| Formula | Symmetry | System | Functional | Remark | Result | expt. |
|---|---|---|---|---|---|---|
| Ru2Co2PtAl5 | P4mm | neutral Al vacancy (site 1 of 5), 40-atom cell | r2SCAN | - | DOS within ~0.4 eV of EF 0.472 states/eV per atom; spin polarisation in the vicinity of the Fermi level 0.27 %; maximum local spin moment 0.529 μ_B | - |
| H2I2O3Pb3 | No. 2 | - | HSE06 | - | calculated maximum gap around the Fermi energy 3.178 eV; calculated gap between the highest occupied and lowest unoccupied levels 3.178 eV | - |
| CsBrF6 | R-3m | - | PET-MAD-S 1.6 (machine-learned potential) | - | volume 18.4 Å^3/atom | CsBrF6 (R-3): volume = 17.48 Å³/atom (diffraction) |
| Al4LaY5 | No. 123 | - | PBEsol | - | DOS within ~0.2 eV of EF 0.628 states/eV per atom | - |
| ordered CdS0.75Te0.125Se0.125 | No. 6 | - | r2SCAN | - | directionally averaged hole effective mass (harmonic mean) 0.338 m0; median optical transition energy E_med 5.692 eV; excess enthalpy over a mechanical mixture of R3m Cd4S3Te and R3m Cd4S3Se 0.409 meV per atom | - |
| MoSiV (10-10) surface | No. 189 | 5.7 Å film | PBEsol | - | vacuum work function 4.87 eV | - |
| MoPd5 | No. 65 | V_Pd^{0} (site 2 of 3), 36-atom cell | HSE06 | - | DOS within ~0.4 eV of EF 0.615 states/eV per atom | - |
| ordered GaP0.4As0.4Sb0.2 (1 0 0) surface | No. 5 | 4.5 Å film | MACE-MPA-0+D3(BJ) (machine-learned potential) | - | surface energy σ 1.12 J m-2 | - |
| orthorhombic MgN2Si | - | - | HISS | - | calculated maximum gap around the Fermi energy 6.494 eV; calculated gap between the highest occupied and lowest unoccupied levels 6.494 eV | band gap = 5.6 eV (wurtzite-type superstructure, orthorhombic, powder, X-ray absorption and emission spectroscopy) |
| In2PSb | Cm | (010) surface, 10.9 Å film | r2SCAN | - | surface energy σ 0.51 J m-2 | - |
| Ti2MoAu | P4/mmm | - | mBEEF | - | DOS within ~0.2 eV of EF 0.764 states/eV per atom; average Fermi velocity 3.590 10⁵ m/s | - |
| Hf2SnS3Se3 | P3m1 | Pb substituting for Sn, 1 in 4 | r2SCAN+D3(BJ) | - | cell parameter a 3.714 angstrom; unit-cell edge length c 18.20 angstrom; average bond length at the dopant site (6 nearest neighbors) 2.673 angstrom; relative variation of the volume per atom 0.758 % | - |
| W4B3 | C2/m | (010) surface, 7.7 Å film | MS0 | doubtful: it includes the strain energy of another functional's geometry | surface energy σ 3.67 J m-2 | - |
| rutile-type O2Si (1 0 0) surface | - | 8.4 Å film | PBEsol | - | calculated smallest direct gap 4.701 eV | bulk O2Si (P42/mnm): optical gap = 8.75 eV (single crystal, 290 K, optical absorption threshold) |
| CInZr3 | No. 12 | - | PET-MAD-S 1.6 (machine-learned potential) | - | Hill shear modulus 54.97 GPa; VRH Young's modulus 140.6 GPa; Poisson's ratio (Hill) 0.279; vL (polycrystal) 5.101 km/s; polycrystalline transverse sound velocity 2.825 km/s; θD from the mean sound velocity 349.3 K | - |
| Sr2Si2S5O | I4/mmm | - | r2SCAN | - | volume 18.4 Å^3/atom | - |